KCdSb [P4/nmm] (+0.75% uniaxial strain along [110]) was studied in r²SCAN, where its ΔE vs. the undeformed cell equals 0.216 meV per atom and its σ_uniaxial (tensile > 0) equals 0.257 GPa.
WVO5 [I4mm, no. 107] (same cell size and shape as ZrWO5) was studied in GGA-PBEsol, where its average nearest-neighbor distance ⟨dNN⟩ equals 1.912 Å and its mean V-site bond distance (CN = 5) equals 1.957 Å.
Within PET-OMAD-S (machine-learned potential), In2Ga3AuAs6 [P3m1] (remark: without LO-TO splitting) is found to have a highest Γ-point phonon frequency of 254 cm^-1.
W3Ta2N5 [Cm, no. 8] ((010) plane strained biaxially by +1.5%) was studied in GGA-PBEsol, where its mean density of states in a window of roughly ±0.2 eV centred on EF equals 0.424 states/eV per atom, its ΔE vs. the undeformed cell equals 11.49 meV per atom and its half-trace of the in-plane stress tensor (compression negative) equals 11.85 GPa.
Within optB88-vdW, ZrHf2Se4Te2 [P3m1, no. 156] (+2% biaxial strain in (0001), no Poisson relaxation) is found to have a mean density of states in a window of roughly ±0.2 eV centred on EF of 0.196 states/eV per atom.
Within r²SCAN, ordered YScAl0.5In0.5Sb3 [P2/m, no. 10] is found to have a ΔHf of -0.70 eV atom⁻¹.
Within PET-OMat-S (machine-learned potential), Ni6FeMn [P4/mmm, no. 123] is found to have an elastic constant C44 of 134.3 GPa, a νH of 0.268, a vL (polycrystal) of 5.844 km/s, a transverse wave speed cT in a polycrystalline solid of 3.290 km/s and a Debye temperature from elastic constants of 487.7 K.
Within GGA-PBE, Zn5Pr [P6/mmm, no. 191] (remark: doubtful) is found to have a mean density of states in a window of roughly ±0.2 eV centred on EF of 1.186 states/eV per atom.
Within GGA-PBEsol, Mg2Th [Fd-3m, no. 227] is found to have a bulk modulus B of 53 GPa.
ZrSrO3 [Cm, no. 8] (same cell size and shape as CaZrO3) was studied in GLLB-SC, where its hole effective mass (harmonic mean over directions) equals 4.074 m_e.
Within rev-vdW-DF2, HfPtS2Te2 [Pm] (-1% biaxial strain in the (001) plane) is found to have a mean density of states in a window of roughly ±0.2 eV centred on EF of 0.215 states/eV per atom, a ΔE vs. the undeformed cell of 1.479 meV per atom and a half-trace of the in-plane stress tensor (compression negative) of -0.875 GPa.
Within GGA-PBEsol, ZnC2Se2 [Pc] (at 2 GPa) is found to have an a of 5.096 Å, a length of lattice vector b of 4.388 Å, a c-axis length of 6.792 Å, a volumetric mass density of 5.626 g cm⁻³, an average nearest-neighbor distance ⟨dNN⟩ of 1.809 Å and a shortest Se nearest-neighbour distance of 1.913 Å.
IrCo [P63/mmc] (+2.4% biaxial strain in the (0001) plane) was studied in GGA-PBE (remark: not the ground state), where its out-of-plane strain normal to (0001) equals -1.153 %.
ZnIn2Se2Te2 [C2] was studied in GGA-PBE, where its mean atomic volume equals 32.2 Å³/atom.
SrSi2 [P6/mmm, no. 191] was studied in GGA-PBEsol, where its ΔHf equals -0.38 eV atom⁻¹. In the lab, SrSi2 (I41/amd) shows a formation enthalpy of -120.9 kJ/mol (298 K, Knudsen effusion mass spectrometry and weight loss).
Within GGA-PBEsol, SnNiCuAg [R3m, no. 160] (P = 20 GPa) is found to have a theoretical VBM–CBM gap of 0.00 eV.